Computed values

formula  space group  experimental value  theory  result
double perovskite barium manganese tungstate  Fm-3m  highest zone-centre phonon 810 cm⁻¹ (powder, Raman)  HSE06  HSE06 maximum zone-center phonon frequency without the non-analytical term correction 835 cm⁻¹; IR intensity of the strongest mode (HSE06) 3631 km/mol per formula unit; HSE06 total integrated infrared absorption intensity per unit volume 78.78 km/mol per Å³; strongest IR line intensity normalized to the sum of all IR intensities, calculated with HSE06 33 %
Ba2NiWO6  Fm-3m  highest zone-centre phonon 816 cm⁻¹ (powder, Raman)  HSE06  HSE06 maximum zone-center phonon frequency without the non-analytical term correction 833 cm⁻¹; IR intensity of the strongest mode (HSE06) 4943 km/mol per formula unit; HSE06 total integrated infrared absorption intensity per unit volume 79.45 km/mol per Å³; strongest IR line intensity normalized to the sum of all IR intensities, calculated with HSE06 47 %; HSE06 frequency of the most intense IR mode 320 cm⁻¹
alpha-strontium monouranate  -  -  HSE06  HSE06 maximum zone-center phonon frequency without the non-analytical term correction 722 cm⁻¹; dS/dΩ of the strongest Raman line with ω > 50 cm⁻¹ (HSE06) 859.6 10⁻⁹ per cm and steradian; total Raman dS/dΩ (HSE06, non-LO modes with ω > 50 cm⁻¹) 1639.1 10⁻⁹ per cm and steradian; area of the most intense Raman band as a percentage of the total spectral area (HSE06) 52 %; HSE06 Raman shift of the most intense line 517 cm⁻¹
Ho3CrO6  R-3  -  HSE06  HSE06 maximum zone-center phonon frequency without the non-analytical term correction 651 cm⁻¹; IR intensity of the strongest mode (HSE06) 1704 km/mol per formula unit; HSE06 total integrated infrared absorption intensity per unit volume 58.16 km/mol per Å³; strongest IR line intensity normalized to the sum of all IR intensities, calculated with HSE06 22 %